- Li5B6C6 [P-31m]: PBE net magnetic moment μ 0.00 μ_B/atom
- RbZn4As3 [P4/mmm, #123]: PBE computed VBM–CBM gap 0.00 eV [measured: band gap = 0.58 eV (polycrystal, Arrhenius fit of intrinsic resistivity above 595 K)]
- half-Heusler TaFeSb: PBE ΔHf -0.29 eV per atom
- Li11BiO8 [C2/c, #15]: r2SCAN atomic volume 9.0 Å³/atom